First-principles data

compound; symmetry; case; functional; remark; result; measured
ordered In0.5Al1.5O3; R3, no. 146; -; PBE+D3(BJ); -; orientationally averaged effective hole mass (harmonic average) 2.248 m_e; -
ordered Ga0.5Al0.5Sb; P3m1, no. 156; -; DFT-r2SCAN; -; calculated band-gap energy 0.4 eV; -
Cd3HgTe4; Pm-3m; -; DFT (LDA); -; "density 8.264 g/cm³; average nearest-neighbor distance ⟨dNN⟩ 2.975 Å; lattice parameter a 5.950 Å; mean Cd–neighbor distance (6 nearest neighbors) 2.975 Å; mean Hg–neighbor distance (6 nearest neighbors) 2.975 Å"; -
2H-WTe2; P63/mmc; sheet, 2 layers; DFT (LDA); -; E_vac − E_CBM 3.9 eV; -
Al3 Ga2 N6 Sc1; Cm, no. 8; neutral V_N defect (site 2 of 6), supercell of 36 atoms; r2SCAN+rVV10; doubtful; net spin magnetisation per cell 0.980 Bohr magnetons; -
Ir3 Pd1 Si4; Pm, no. 6; -; DFT-r2SCAN; -; density of states within about 0.4 eV of the Fermi energy 0.211 states/eV per atom; -
Zn5S4Te; I-4m2; (100) surface, 5.9 Å film; r2SCAN+D3(BJ); -; ionization potential (IP) 5.2 eV; -
ordered GaSb0.25P0.75; P-43m, no. 215; -; PET-MAD-S 1.6 (machine-learned potential); -; K0 69 GPa; -
Ga4 S1 Se2 Te1; P2/m, no. 10; -; PET-OMat-S+D3(BJ) (machine-learned potential); -; volume 25 Å^3/atom; -
ordered K0.4Na0.6Br; I4/mmm, no. 139; -; DFT-PBE; -; "calculated widest gap in the density of states around EF 4.079 eV; calculated occupied-unoccupied gap 4.079 eV"; -
InAlO3; Cc; -; DFT-PBEsol; -; volume 15 Å^3/atom; -
ordered InP0.5As0.5; I-42d, no. 122; neutral P_As defect, supercell of 32 atoms; DFT-PBEsol; -; "mean outward relaxation of the nearest neighbours around the defect -0.060 Å; displacement d_max of the most displaced host atom 0.061 Å"; -
Ge1 I2 La1 Y1; R3m, no. 160; 2D form, 1L; r2SCAN+rVV10; doubtful; ionization potential (IP) 5.0 eV; -
B20 MnSi; P213; (001) surface, 9.0 Å film; DFT-PBE; -; WF 4.2 eV; -
Al1 Ga1 P1 Sb1(11-20); R3m, no. 160; 8.2 Å slab; DFT-PBE; -; ionization potential (IP) 4.9 eV; -
Ge1 N4 Si2; P2_1/m, no. 11; neutral V_N defect (site 2 of 4), supercell of 28 atoms; PBE+D3; doubtful; "net spin magnetisation per cell 0.499 Bohr magnetons; largest on-site spin moment 0.072 Bohr magnetons"; -
Hf2Zr2CN3; R3m; (11-20) surface, 8.1 Å film; DFT-PBEsol; -; WF 3.1 eV; -
Al6 Nb1 Ti1; P4/mmm, no. 123; Zn_Al defect (next to 8 Al and 4 Nb), on 1 of 24 sublattice sites; DFT-r2SCAN; -; ΔE_sub 0.6 eV; -
LaB6; Pm-3m; (111) surface, 7.2 Å film; DFT-PBEsol; -; WF 4.5 eV; work function = 2.8 eV (single crystal, (111) face, 300 K, field-emission retarding potential)
Al2 Ca1 O6 Sr1; P4/mmm, no. 123; neutral V_O defect (site 2 of 2), supercell of 30 atoms; AM05; doubtful; density of states within about 0.4 eV of the Fermi energy 0.477 states/eV per atom; -
In5As2Sb3; I-4m2; (100) surface, 6.9 Å film; DFT-PBE; -; "average nearest-neighbor distance ⟨dNN⟩ 2.762 Å; height difference between the highest and lowest nuclei in the film 5.258 Å; shortest interatomic distance 2.678 Å"; -
Ag2 Bi1 In1 Li4; R3m, no. 160; neutral Bi_Li defect (site 4 of 4), 32-atom supercell, referenced to the pure elements; DFT-PBEsol; -; formation energy 1.2 eV; -
ordered Mg0.5Zn0.5Te; Cm, no. 8; -; DFT-PBEsol; -; "lattice parameter a 7.631 Å; b-axis length 4.406 Å; c lattice constant 7.714 Å; density 4.678 g/cm³; average nearest-neighbor distance ⟨dNN⟩ 2.671 Å; mean Zn–neighbor distance (4 nearest neighbors) 2.664 Å"; -
hafnon (hafnium silicate); -; (110) surface, 9.4 Å slab; HSE06@PBE; -; calculated band-gap energy 6.2 eV; bulk HfSiO4 (amorphous): band gap = 6.0 eV
Ag1 Au1; -; (11-20)-oriented film, t_film ≈ 9 Å, surface ∥ parent {110}_cubic, outermost Ag → Cd; WC; -; density of states within about 0.2 eV of the Fermi energy 0.330 states/eV per atom; -
antimony selenoiodide; P2_1/c, no. 14; -; r2SCAN+rVV10; -; "calculated widest gap in the density of states around EF 1.540 eV; calculated occupied-unoccupied gap 1.540 eV"; SbSeI (Pnma): optical gap = 1.63 eV (optical absorption)
WC-type ZrS; P-6m2; (11-20) surface, 6.9 Å film; PW91; -; WF 3.0 eV; -
Cl4 Cs1 K1 Pd1; Imma, no. 74; -; DFT-PBEsol; -; heat of formation -1.4 eV per atom; -
Al1 Ga1 N5 Sc1 Y2; Cm, no. 8; -; DFT-PBE; -; effective mass of electrons 0.37 m_e; -
sodium tantalate(11-20); R3c, no. 161; 5.5 Å slab; rev-vdW-DF2; doubtful: it includes the strain energy of another functional's geometry; surface energy 1.1 J/m2; -
Hf1 S4 Sn1; P2/m, no. 10; Sc_Hf defect, biaxial strain: +1.5%, strain plane: (100) ({0001} in the hexagonal basis), doping level: 1 in 4; DFT (LDA); doubtful: it includes the strain energy of another functional's geometry; ΔE_sub 0.3 eV; -
KNaY4Cu2S8; Amm2; -; r2SCAN+D3(BJ)-ATM; -; effective mass of electrons 0.71 m_e; -